DFT (r2SCAN) gives trigonal Sc₃As₂Bi (P3̄m1) a cell volume per atom of 22.5 A^3/atom.

PET-OMAD-S (machine-learned potential) predicts that monoclinic MgCu₂Ga (C2/m) has a cell volume per atom of 13.8 A^3/atom.

DFT (r2SCAN) gives orthorhombic NbMo₇ (Cmmm) a cell volume per atom of 15.9 A^3/atom.

r²SCAN-L gives cubic Cu₃Ga (Fm3̄m) a cell volume per atom of 12.4 A^3/atom.

HISS predicts that B1 InAs (biaxial ε∥ = +1%, (001) plane) has a cell volume per atom of 22.8 A^3/atom. In experiments on unstrained InAs (F-43m), the volume is 27.79 Å³/atom (diffraction).

r²SCAN+D3(BJ)-ATM gives monoclinic RhPtCu₂Te₈ (C2/m) a cell volume per atom of 24.8 A^3/atom.

DFT (LDA) predicts that rhombohedral BaCa₃Ge₈ (R32) (uniaxially strained by -3% along [0001]) has a cell volume per atom of 23.2 A^3/atom.

r²SCAN+D3(BJ) predicts that rhombohedral Sr₃Bi₂Se₆ (R3̄m) (uniaxially strained by -1% along [11̄00]) has a cell volume per atom of 29.6 A^3/atom.